BaIn₂Mg (Fm3̄m) by PBEsol -> volume 28.7 Å³ per atom
GeO2 (Pna21), +1% uniaxial strain along [100] by ωB97X -> volume 16.0 Å³ per atom [experiment: unstrained GeO2 (P42/mnm): volume = 9.21 Å³/atom (diffraction)]
Zr2MoAu (Fm-3m) by MS-B86bl -> volume 19.0 Å³ per atom
NbS₂Se₂W (P6̄m2) by GFN1-xTB (tight binding) -> volume 17.4 Å³ per atom
AsB₄P₂Sb (P4̄m2) by PBEsol -> volume 13.5 Å³ per atom
Ni3In2Se2 (R-3m) by LDA -> volume 16.1 Å³ per atom
AgAlS₂ (P3m1) by PET-OMAD-S+D3(BJ) (machine-learned potential) -> volume 17.3 Å³ per atom [experiment: volume = 18.14 Å³/atom (diffraction)]
GeSi (Fmmm) by PBEsol -> volume 22.5 Å³ per atom
Lu2Si2O7 (C2/m) by r2SCAN -> volume 12.5 Å³ per atom [experiment: volume = 12.51 Å³/atom (293 K, diffraction)]
rutile O₂Ti by PBEsol -> volume 10.3 Å³ per atom [experiment: volume = 10.40 Å³/atom (diffraction)]
NdInOSe2 (P4/nmm) by PBEsol -> volume 21.1 Å³ per atom
BeC₄Mg (Cmmm) by LDA -> volume 10.7 Å³ per atom
GaAlAs2 (P3m1), +0.5% biaxial strain in the (0001) plane by optPBE-vdW -> volume 24.1 Å³ per atom
anduoite (As₂Ru) by PET-OMat-S+D3(BJ) (machine-learned potential) -> volume 16.6 Å³ per atom [experiment: volume = 16.61 Å³/atom (diffraction)]
Pd7Au (Fm-3m) by PET-MAD-S 1.6 (machine-learned potential) -> volume 15.3 Å³ per atom
K2InGaH4 (Amm2) by PBEsol (remark: doubtful: two programs disagree under PBEsol) -> volume 19.3 Å³ per atom
Sb2PS2 (C2/m) by r2SCAN+D3(BJ) -> volume 23.5 Å³ per atom
Au4Ag2ZnCd (I4/mmm) by TM -> volume 16.9 Å³ per atom
L21 MnRu₂Sb by OFR2 -> volume 14.7 Å³ per atom
MnGaSi (I4/mmm), -1% biaxial strain in the (001) plane by r2SCAN -> volume 13.0 Å³ per atom
C₄HfMoSi₂ (P3m1), -1% biaxial strain in the (0001) plane by SevenNet-l3i5 (machine-learned potential) -> volume 12.6 Å³ per atom
CaAuAs (P-6m2), +4.5% uniaxial strain along [1-100] by PBEsol -> volume 22.5 Å³ per atom
InNTi₂ MAX phase by HSE06 -> volume 14.1 Å³ per atom
CuPt (P4/mmm) by r2SCAN -> volume 13.5 Å³ per atom
Sr3CaS4 (Cmmm) by MS0 -> volume 26.8 Å³ per atom
FeRhCoSi (F-43m), +1% uniaxial strain along [001] by rev-vdW-DF2 -> volume 12.0 Å³ per atom
Ag₂NaRbSe₂Te₄ (C2) by HSE06 -> volume 33.0 Å³ per atom
CdPb3Se3Te (R3m) by mBEEF -> volume 34.5 Å³ per atom
AgGa₂LiSe₄ (I4̄) by r2SCAN+SOC -> volume 24.1 Å³ per atom
trigonal BaSi₂ (P3̄m1), -2.4% uniaxial strain along [0001] by HSE06 -> volume 25.0 Å³ per atom [experiment: unstrained BaSi2 (P-3m1): volume = 25.20 Å³/atom (diffraction)]
AgSr₂ (Pnnm) by HSE06 -> volume 45.0 Å³ per atom
BaAuAgSn2 (F222) by optPBE-vdW -> volume 27.8 Å³ per atom